Crystal  Space group  System  Method  Remark  Result  measured
BaMnO3  P63mc, #186  (0001) biaxial strain, ε = +1.5%  PBEsol  -  magnetization M 0.60 Bohr magnetons per atom  -
CN2Nb2Ta  P-6m2, #187  -  LDA  -  near-Fermi-level density of states (DOS, window half-width ≈ 0.2 eV) 0.406 states/eV per atom  -
CoFe2Mn  C2/m, #12  [100] axis strained uniaxially by -3.6%  LDA (VWN)  -  magnetization M 1.94 Bohr magnetons per atom  -
SrAl2TiO6  R32  at 5 GPa  PW91  -  calculated lowest direct band-gap energy E_dir 1.929 eV  -
InS  C2/m, #12  -  PBE+D3(BJ)  -  crystallographic density Dx 5.333 g/cm^3; mean nearest-neighbour distance 2.549 Å; lattice constant a 11.65 Å; lattice parameter b 3.962 Å; length of lattice vector c 4.244 Å; cell angle beta (conventional cell) 111.0 degrees  InS (Pnnm): density = 5.18 g/cm³
C8GeSi7  Pm, #6  -  GFN1-xTB (tight binding)  -  electron band mass 0.55 m₀  -
cubic BaO3Ti  -  -  PBEsol  -  electron band mass 0.56 m₀  BaO3Ti (P4mm): electron mass = 6.5 m_e (n-type)
AlGaN3Sc  I4mm, #107  -  PET-MAD-S 1.6+D3(BJ) (machine-learned potential)  without LO-TO splitting  maximum zone-center phonon frequency (no LO-TO splitting) 752 cm⁻¹  -
AsNb4P3  Cm, #8  -  PBE  -  lattice constant a 11.98 Å; lattice parameter b 3.361 Å; length of lattice vector c 6.789 Å; crystallographic density Dx 6.834 g/cm^3; mean nearest-neighbour distance 2.551 Å; cell angle beta (conventional cell) 106.4 degrees  -
Mo2SeTe3  P3m1, #156  ε_biax = -2.25% in the (0001) plane, all other strains zero  PET-OMAD-S+D3(BJ) (machine-learned potential)  -  energy relative to the unstrained structure 14.69 meV/atom; mean in-plane stress (negative in compression) -5.071 GPa  -
HfO6Si2  C2, #5  -  r2SCAN  -  E_form -3.23 eV/atom  -
wurtzite BP  P63mc, #186  7.5 GPa  LDA  -  atomic volume 10.9 A^3/atom  BP (F-43m) at ambient pressure: volume = 11.77 Å³/atom (diffraction)
CoGa5Ti  P4/mmm, #123  3 GPa  CHGNet 0.3.0 (machine-learned potential)  -  atomic volume 14.9 A^3/atom  -
CuO2Zn  P4/nmm, #129  -  rev-vdW-DF2  -  E_form -0.86 eV/atom  -
Ti2ZrMoC4  C2/m  -  PBEsol  -  near-Fermi-level density of states (DOS, window half-width ≈ 0.2 eV) 0.346 states/eV per atom  -
Li2NbO6Ta  R3, #146  [0001] axis strained uniaxially by -3%  GLLB-SC  doubtful  electron band mass 1.87 m₀  -
In2GaPAs2  I-4m2  -  PBE  -  atomic volume 26.6 A^3/atom  -
marcasite-type RuSb2  Pnnm, #58  ε_biax = +2.4% in the (001) plane, all other strains zero  PBE  -  mean nearest-neighbour distance 2.714 Å; shortest Ru–neighbor distance in the first coordination shell 2.714 Å; longest Ru bond length in the first coordination shell 2.716 Å  -
As2Se3  C2/m, #12  -  r²SCAN+rVV10  without LO-TO splitting  maximum zone-center phonon frequency (no LO-TO splitting) 251 cm⁻¹  -
WGeSi  I4mm  -  PBEsol  -  lattice constant a 3.255 Å; length of lattice vector c 8.009 Å; crystallographic density Dx 11.14 g/cm^3; mean nearest-neighbour distance 2.629 Å  -
MoRe  Cmm2  -  PBE  -  E_form 0.12 eV/atom  -
NaYAsBr  R3m  -  GW (G0W0@PBEsol)  -  calculated Eg 2.85 eV  -
Ag2CuSn  Pmn21  -  PBEsol  -  atomic volume 16.8 A^3/atom  -
KLaRu2O6  I-42m  +1.5% biaxial strain in the (001) plane  LDA  -  near-Fermi-level density of states (DOS, window half-width ≈ 0.2 eV) 0.827 states/eV per atom; spin polarisation of the electronic states near the Fermi level -9.67 %; maximum site-projected spin moment 0.673 Bohr magnetons  -
RuCoAl2  Fm-3m  -  PBE  -  atomic volume 12.6 A^3/atom  -
GeSi7W4  Amm2, #38  2 GPa  PBEsol  -  atomic volume 13.4 A^3/atom  -
GeN8Si5  Pm, #6  -  PBEsol  -  lowest Γ-point phonon frequency excluding acoustic modes (imaginary reported as negative) 150.6 cm⁻¹; direction-averaged optical dielectric constant 4.442; directionally averaged long-wavelength refractive index 2.108  -
GeSi2  Imma, #74  4.5 GPa  LDA  doubtful: the gap is so narrow that the bands may be inverted  hole eff. mass (directional harmonic avg.) 0.190 m₀  -
MgZnO2  P4/mmm  +2% uniaxial strain along [100]  LDA  -  total (electronic + ionic) dielectric constant 16.0  -
RuNi3GeSi3  R3  -  PBEsol  -  E_form -0.51 eV/atom  -
C5Ta3TiV  I4mm, #107  [001] axis strained uniaxially by +2.25%  PBE  -  lattice constant a 3.107 Å; length of lattice vector c 22.46 Å; crystallographic density Dx 10.75 g/cm^3; mean nearest-neighbour distance 2.190 Å; shortest V–neighbor distance in the first coordination shell 2.197 Å; longest V bond length in the first coordination shell 2.213 Å  -
Ga2Al3  C2/m  -  PBE  -  shortest Ga–neighbor distance in the first coordination shell 2.850 Å; longest Ga bond length in the first coordination shell 2.985 Å  -